Calculated properties

| crystal | space group | case | functional | remark | result | experiment |
|---|---|---|---|---|---|---|
| TaNb<sub>2</sub>N<sub>3</sub> | Pmn2<sub>1</sub>, no. 31 | +0.8% biaxial strain parallel to (001) | r²SCAN | - | density of states within about 0.4 eV of the Fermi level 0.076 states/eV per atom; energy relative to the unstrained cell 3.408 meV/atom; mean in-plane stress, positive in tension 6.029 GPa | - |
| FeNi<sub>2</sub>O<sub>3</sub> | P-3m1, no. 164 | - | vdW-DF-C09 | not the ground state | calculated band gap 0.0 eV | - |
| WPtSe<sub>4</sub> | - | atomically thin sheet | GGA-PBEsol | - | formation energy -0.2 eV per atom | - |
| CaPbSn2O6 | P4/mmm | - | MACE-MPA-0 (machine-learned potential) | without LO-TO splitting | highest zone-center phonon frequency 752 cm⁻¹ | - |
| ordered Si<sub>0.5</sub>Ge<sub>0.5</sub> | Pmma, no. 51 | +0.5% biaxial strain parallel to (001) | GFN1-xTB (tight binding) | - | lowest optical phonon at the zone centre (negative if imaginary) 84.13 cm⁻¹ | - |
| YZr2Ni3Al3 | Imm2 | -2.4% biaxial strain in the (001) plane | MACE-MPA-0 (machine-learned potential) | - | energy relative to the unstrained cell 11.55 meV/atom; mean in-plane stress, positive in tension -4.655 GPa | - |
| ScPb<sub>2</sub>NbO<sub>6</sub> | Pmm2, no. 25 | - | DFT-LDA | - | calculated smallest direct gap 2.313 eV | ScPb2NbO6 (alloy, Pm-3m): band gap 3.2 eV (optical absorption edge) |
| Nb4C3N | Pm-3m | - | GGA-PBEsol | - | formation energy -0.8 eV per atom | - |